According to PBE0, B20 RuSi (biaxial ε_∥ = +0.75%, (001) plane) (remark: doubtful: the step to a band edge, which was taken from another method's bands, may not hold here) has a calculated smallest direct gap of 1.434 eV. In experiments on unstrained RuSi (P213), the band gap is 0.31 eV (activated resistivity).
According to vdW-DF-C09, orthorhombic BaPbSn2O6 (Amm2) (biaxial ε_∥ = +0.8%, (001) plane) has a calculated smallest direct gap of 1.035 eV.